Computed values

[GGA-PBEsol] SrAcGaO4 (I4mm): volume = 13.7 Å³ per atom
[vdW-DF3-opt2] zinc-blende beryllium telluride: volume = 22.1 Å³ per atom
[r²SCAN] ScAlN2 (P4/mmm), +1.6% biaxial strain in the (001) plane: volume = 10.3 Å³ per atom
[LDA] YAg2Zn2 (I4/mmm): volume = 17.9 Å³ per atom
[r²SCAN] Sc2ZnAl3 (Pmm2): volume = 17.9 Å³ per atom
[HSE] CaAg2GaGe (I4mm): volume = 20.8 Å³ per atom
[PET-OMat-S (machine-learned potential)] MoCo3 (I4/mmm): volume = 11.6 Å³ per atom; vs observed: MoCo3 (P63/mmc): volume = 11.69 Å³/atom (diffraction)
[optPBE-vdW] Ta2Nb2NiPd (P4mm): volume = 16.6 Å³ per atom
[r²SCAN] Sr2CAs2ClBr (Cm), -0.5% uniaxial strain along [010]: volume = 29.7 Å³ per atom
[LAK] VCo (Pm-3m): volume = 12.8 Å³ per atom
[r²SCAN+D3(BJ)] CdHg3O4 (Pm), +1% biaxial strain in the (010) plane: volume = 15.4 Å³ per atom
[HSE] MnGaGe (P4/nmm): volume = 17.4 Å³ per atom
[r²SCAN+rVV10] NaBaHgSb (F-43m): volume = 31.9 Å³ per atom
[GGA-PBEsol] AgCdIrH6 (F-43m): volume = 8.9 Å³ per atom
[r²SCAN] B19 WIr (Pmma), -0.75% biaxial strain in the (100) plane: volume = 14.7 Å³ per atom; vs observed: unstrained WIr (Pmma): volume = 14.78 Å³/atom (diffraction)
[TM] Ru2Si (Fm-3m): volume = 14.5 Å³ per atom